formula, space group, experiment, theory, remark, magnetic moment [Bohr magnetons per atom]
CoP, Pnma, -, optB88-vdW, -, 0.00
marcasite-type chromium diantimonide, -, CrSb2 (I4/mcm): saturation moment per atom 0.4 μB (saturation moment), r²SCAN+D4, in its own antiferromagnetic order, 0.00
B2 nitinol, Pm-3m, -, HSE06+D3, -, 1.00
alpha-manganese sulfate, -, -, DFT (PBE), in its own antiferromagnetic order, 0.00